Within HSE06, AgPd2Se3 in P-3m1, trigonal is found to have a calculated band gap of 0.18 eV.

Within r2SCAN+rVV10, gamma′-GaSe in R-3m is found to have a K0 of 32 GPa. In experiments on GaSe (P-6m2), the bulk modulus is 35.5 GPa (synchrotron X-ray diffraction in a diamond anvil cell).

Within HSE06, MgCdZn2Se4 in I-4 is found to have a heat of formation of -0.97 eV/atom.

Within r²SCAN, a neutral vacant Si site in RbBiSiS4 in P21/c, monoclinic (Si-rich) is found to have an energy of formation of 3.65 eV.